First-principles data

Compound, Space group, Method, Remark, Compression modulus [GPa], lab value
Sc2Cu2Zn3, C2/m, PET-OMat-S (machine-learned potential), -, 89, -
tetragonal SrLaGe₄, I-4m2, GGA-PBEsol, -, 57, -
orthorhombic Hf₅ZrSi₃, Amm2, PET-MAD-S 1.6 (machine-learned potential), -, 126, -
monoclinic Ti₉AlGa₅, Cm, PET-OMat-S (machine-learned potential), -, 114, -
monoclinic Ba₂In₃Bi₂, C2/m, GGA-PBEsol, -, 35, -
tetragonal CuNiCo₆Al₄, I4/mmm, r²SCAN, doubtful, 172, -
orthorhombic Zr₂TiSnO₈, C222, MACE-MPA-0 (machine-learned potential), -, 151, -
cubic Bi₅Se₈, F-43m, LDA, -, 32, -
tetragonal AgCuZn₂, I-4m2, PET-MAD-S 1.6 (machine-learned potential), -, 102, -
1T-NbS₂, -, rVV10, -, 47, "NbS2 (3-layer polytype, R3m): bulk modulus 57 GPa (powder X-ray diffraction in a diamond anvil cell to 14 GPa)"
hexagonal TiRhGe, P6₃/mmc, GGA-PBEsol, -, 192, -
orthorhombic GaB₇In₄P₈As₄, Fmm2, PET-OMat-S (machine-learned potential), -, 98, -